Computed values

crystal; space group; functional; volume [Å³/atom]; experimental value
BiSbTe3; P2/m; HSE06+D3; 31; -
Sc4NiAu3; P4/mmm; DFT-r2SCAN; 18; -
SnAsS; P-1; r2SCAN+rVV10; 27; -
Tl3P11; Cm; HSEsol; 24; -
Gd3NSe3; Pnma; DFT-r2SCAN; 24; -
ZrCo3B2; P6/mmm; r2SCAN+rVV10; 10; volume = 10.39 Å³/atom (diffraction)
Sb2OSeS; C2/m; r2SCAN+rVV10; 23; -
Y4SbSe3; R-3m; DFT-r2SCAN; 25; -
Sr3B2S6; C2/c; DFT-r2SCAN; 23; volume = 23.05 Å³/atom (diffraction)
Cu7Mn11O24; P1; r2SCAN+U; 10; -
CaNiGa2; Cmcm; DFT-r2SCAN; 18; volume = 18.29 Å³/atom (293 K, diffraction)
ZnAlON; Pmn21; DFT-r2SCAN; 11; -